First-principles data

scandium ruthenium boride (ScRuB) (space group P-62m); PET-MAD-S 1.6 (machine-learned potential); C44 115.1 GPa; Poisson's ratio νH in the Hill approximation 0.273; longitudinal sound speed in the polycrystalline material 6.787 km s⁻¹; polycrystalline transverse sound velocity 3.793 km s⁻¹; elastic Debye temperature θD 534.9 K
barium platinum chromium oxide (Ba3PtCrO6) (space group C2/c); PBE+U; V/N 16 A^3/atom
Sc3W3Bi2 (space group Amm2), at 2 GPa; PBE; V/N 21 A^3/atom
intermetallic ThCoAl4 (space group Cmcm); PBEsol; density of states N(E) averaged over approximately EF ± 0.4 eV 0.418 states/eV per atom; arithmetic mean of the Voigt and Reuss shear moduli 66.54 GPa; polycrystalline Young's modulus (Hill) 165.6 GPa; Poisson's ratio νH in the Hill approximation 0.244; longitudinal sound speed in the polycrystalline material 5.601 km s⁻¹; polycrystalline transverse sound velocity 3.257 km s⁻¹
zirconium niobium carbide (Zr3NbC4) (space group R-3m), +1.2% uniaxial strain parallel to [1-100]; PBE; c-axis lattice parameter 32.16 angstrom; mass density 6.802 g/cm3; mean NN distance 2.312 angstrom; shortest C nearest-neighbour distance 2.274 angstrom; longest C–neighbour distance in the first coordination sphere 2.366 angstrom; average lateral strain -0.252 %
MoSeTe (space group R3m); optB88-vdW; V/N 24 A^3/atom
barium zirconium tin oxide (Ba3ZrSn2O9) (space group P-3m1); MACE-MPA-0 (machine-learned potential); B0 136 GPa
Ge3SiO8 (space group C2), +2% biaxial strain parallel to (001), zero out-of-plane strain; r2SCAN; mean NN distance 1.693 angstrom; shortest Si nearest-neighbour distance 1.622 angstrom; longest Si–neighbour distance in the first coordination sphere 1.622 angstrom
GeHf5N8 (space group I-4); HSE06@PBE; calculated energy band gap 3.0 eV
gallium aluminum tungsten oxide (GaAlWO6) (space group P-42_1m), +1% biaxial strain parallel to (001), zero out-of-plane strain; SevenNet-0+D3(BJ) (machine-learned potential); E_strain 2.765 meV/atom; mean in-plane stress σ∥ (positive = tensile) 4.188 GPa
Ge5Si3 (space group R3m), +2.25% uniaxial strain parallel to [0001]; LDA; V/N 22 A^3/atom
SnGeBi2Te5 (space group Cm), +2.4% uniaxial strain parallel to [100]; PBEsol; V/N 33 A^3/atom
SnGeSi2O8 (space group C2); MACE-MPA-0+D3(BJ) (machine-learned potential); V/N 15 A^3/atom
scandium gallium aluminum nitride (ScGaAlN3) (space group P3m1); MACE-MPA-0+D3(BJ) (machine-learned potential); frequency of the lowest Γ-point optical mode (negative values denote imaginary frequencies) 123.7 cm-1
Ta2CSi (space group R-3m); PBE; density of states N(E) averaged over approximately EF ± 0.2 eV 0.635 states/eV per atom; average Fermi velocity 5.316 10⁵ m/s
SiO2 (space group P6222), +2% biaxial strain in the (11-20) plane; LDA; strain component in the direction normal to (11-20) -2.120 %
tungsten hafnium silicide (W3Hf2Si10) (space group C2/m); PET-OMat-S (machine-learned potential); E_form -0.3 eV atom⁻¹
magnesium zinc oxide (MgZnO2) (space group Pmn2_1); PBE; directional harmonic mean hole mass ⟨1/mh*⟩⁻¹ 0.841 m_0
sodium niobium sulfide (NaNbS2) (space group P6_3/mmc), -1.5% equibiaxial strain in (11-20); CHGNet 0.3.0 (machine-learned potential); V/N 18 A^3/atom; vs lab value: unstrained NaNbS2 (P63/mmc): volume 17.81 Å³/atom (diffraction)
Ga3PSb2 (space group P3m1); PBE; lattice parameter along the a axis 4.216 angstrom; c-axis lattice parameter 20.88 angstrom; mass density 4.998 g/cm3; mean NN distance 2.543 angstrom; shortest Sb nearest-neighbour distance 2.623 angstrom; longest Sb–neighbour distance in the first coordination sphere 2.704 angstrom
indium gallium nitride (In3GaN4) (space group C2/m), -0.8% equibiaxial strain in (001); PBEsol; V/N 12 A^3/atom
NaLaZr2O6 (space group Imm2); PBEsol; total-energy difference E − E_P4/mmm -27.27 meV/atom
CaF2 (space group Pmc21), +3.38% shear strain between [100] and [010]; revPBE; E_strain 0.093 meV/atom; τ 0.067 GPa
Cd2SeTe (space group P3m1); SevenNet-0 (machine-learned potential); frequency of the lowest Γ-point optical mode (negative values denote imaginary frequencies) 32.87 cm-1